DFT results

AuNi (R-3m)
functional: LDA
volume: 14 Å³/atom

willemite-II silicon nitride (I-43d), +1.5% (001) biaxial strain
functional: r2SCAN
volume: 10 Å³/atom
observed: unstrained Si3N4 (P63/m): volume = 10.39 Å³/atom (200 K, diffraction)